Q: What does MS-B86bl give for Ag2SiSTe2 (Cmc21)?
A: The hole conductivity effective mass (directional harmonic mean) is 0.641 mₑ and the 50th-percentile optical transition energy is 3.673 eV.

Q: What does PET-OMat-S (machine-learned potential) give for a neutral Cu interstitial in SrCa2CuF8 (P-1) (36-atom cell, from the pure elements)?
A: The ΔE_f is 1.09 eV.

Q: What does HSE06 give for Ce2O2S (P-3m1) (remark: doubtful)?
A: The computed bandgap is 1.84 eV.

Task: estimate the HSE06 result for the (1 1 0) surface of La5AgIn4 (P4/mmm) (7.8-Å-thick slab) (remark: doubtful: it includes the strain energy of another functional's geometry).
Answer: surface energy σ 0.83 J m-2

Q: What does HSE06 give for ordered ZnS0.1Te0.9 (Cm)?
A: The heat of formation is -0.63 eV atom⁻¹.

Task: estimate the r²SCAN result for neutral antisite Pd on the Nb sublattice (Pd_{Nb}) in Nb4Pd5 (I4/mmm) (supercell size: 27 atoms).
Answer: average outward relaxation of the first-neighbor shell around the defect -0.002 Å and largest displacement magnitude among host-lattice atoms 0.115 Å

Task: estimate the HSE06+D3 result for a sheet of CdI2 (R-3m) (1 layer).
Answer: cleavage energy E_cl 0.13 J m-2

Task: estimate the HSE06 result for Ge substituting for C in AcCN2F (P21/m) (1 in 6).
Answer: computed largest energy gap near the Fermi level 3.581 eV and computed HOMO-LUMO gap 3.581 eV

Task: estimate the HSEsol result for the (11-20) surface of ordered Rb0.5K2.5As (P3m1) (11.5-Å-thick slab) (remark: doubtful: it includes the strain energy of another functional's geometry).
Answer: surface energy σ 0.26 J m-2

Task: estimate the PBEsol result for the (0 0 1) surface of AgFeO2 (silver iron oxide) (C2/c) (7.4-Å-thick slab).
Answer: net magnetic moment μ 0.59 μ_B/atom

Task: estimate the SG4 result for ordered Nb0.75Ta0.25 (Fmmm).
Answer: computed bandgap 0.00 eV

Q: What does PBEsol give for Na2CdSiSeS3 (Cm)?
A: The conduction-band effective mass is 0.26 mₑ.

Q: What does LDA give for the (1 1 0) surface of W2IrPt (P4/mmm) (9.6-Å-thick slab) (remark: doubtful)?
A: The electronic DOS in a window of about ±0.2 eV centered on the Fermi energy is 0.888 states/eV per atom.

Q: What does HSE06 give for a neutral Pd monovacancy (V_{Pd}) (site 2 of 4) in Pd8AgZn2 (C2/m) (supercell size: 33 atoms)?
A: The electronic DOS in a window of about ±0.4 eV centered on the Fermi energy is 0.488 states/eV per atom.

Task: estimate the HSE12s result for the (1 1 0) surface of SrFeO2Cl (C2/m) (10.8-Å-thick slab) (remark: not the ground state).
Answer: electron affinity (EA) 2.44 eV

Task: estimate the MACE-MPA-0 (machine-learned potential) result for Mn2Fe4PdPtCo4 (C2/m).
Answer: V/N 12.7 A^3/atom

Q: What does r²SCAN give for a (11-20) film of RbRuF6 (about 8 Å thick, with Br for the outermost F)?
A: The net magnetic moment μ is 0.38 μ_B/atom.

Task: estimate the r²SCAN result for stannite-type copper zinc tin selenide.
Answer: computed largest energy gap near the Fermi level 0.313 eV and computed HOMO-LUMO gap 0.000 eV
Experimentally, Cu2ZnSnSe4 (I-4) has a band gap of 1.0 eV.

Q: What does r2SCAN+SOC give for the (11-20) surface of TiMoAlC (P63mc) (7.5-Å-thick slab) (remark: doubtful: it includes the strain energy of another functional's geometry)?
A: The surface energy σ is 2.67 J m-2.

Task: estimate the rev-vdW-DF2 result for ordered Zr0.5Ti0.5Pd3 (P63/mmc).
Answer: electronic DOS in a window of about ±0.4 eV centered on the Fermi energy 0.379 states/eV per atom

Q: What does HISS give for Zr incorporated on the Pd sublattice (Zr_{Pd}) in FeSi-type PdAl (1-in-16 replacement)?
A: The electronic DOS in a window of about ±0.4 eV centered on the Fermi energy is 0.186 states/eV per atom.

Q: What does HSE06 give for the (0 1 0) surface of ScAlGe (Cmcm) (4.9-Å-thick slab)?
A: The electron work function is 3.41 eV.

Task: estimate the HSE06 result for the (1 1 0) surface of Zr3Ni2Si4 (C2/m) (10.8-Å-thick slab).
Answer: computed bandgap 0.00 eV

Q: What does OFR2 give for Co3Cu4Al (P3m1) (remark: doubtful: it includes the strain energy of another functional's geometry)?
A: The heat of formation is 0.07 eV atom⁻¹.

Q: What does r2SCAN+rVV10 give for a two-dimensional crystal of CoCl3 (cobaltic chloride) (R-3) (2 layers thick)?
A: The average nearest-neighbor distance is 2.237 Å, the thickness d from the bottommost to the topmost atom is 8.200 Å and the average interlayer spacing is 5.667 Å.

Q: What does PBEsol give for a neutral Sr monovacancy (V_{Sr}) in Sr2IrPdO6 (P-1) (30-atom supercell, elemental reference states) (remark: doubtful)?
A: The ΔE_f is 6.87 eV.

Q: What does PBEsol give for BaPd5Au7 (Imm2)?
A: The electronic DOS in a window of about ±0.4 eV centered on the Fermi energy is 0.505 states/eV per atom, the arithmetic mean of the Voigt and Reuss shear moduli is 36.86 GPa, the modulus of elasticity (Hill average) is 101.4 GPa and the Poisson's ratio (Voigt–Reuss–Hill average) is 0.376.

Q: What does r²SCAN give for Cr incorporated on the Sn sublattice (Cr_{Sn}) in stannite Cu2HgSnTe4 (1-in-4 replacement)?
A: The substitution energy is 0.42 eV.

Q: What does LDA give for a neutral Mg monovacancy (V_{Mg}) in Ca4Mg3H14 (P31m) (63-atom supercell, elemental reference states) (remark: doubtful: it includes the strain energy of another functional's geometry)?
A: The ΔE_f is 1.80 eV.

Q: What does PBEsol give for La6RhP2S3 (C2/m)?
A: The electronic DOS in a window of about ±0.4 eV centered on the Fermi energy is 0.460 states/eV per atom.

Q: What does N12-SX give for the (11-20) surface of CsSnSbBr6 (P312) (11.2-Å-thick slab)?
A: The computed bandgap is 3.10 eV.

Q: What does PBEsol give for Zr incorporated on the Al sublattice (Zr_{Al}) in θ-Al2Cu (3.12% Zr-doped)?
A: The electronic DOS in a window of about ±0.4 eV centered on the Fermi energy is 0.295 states/eV per atom.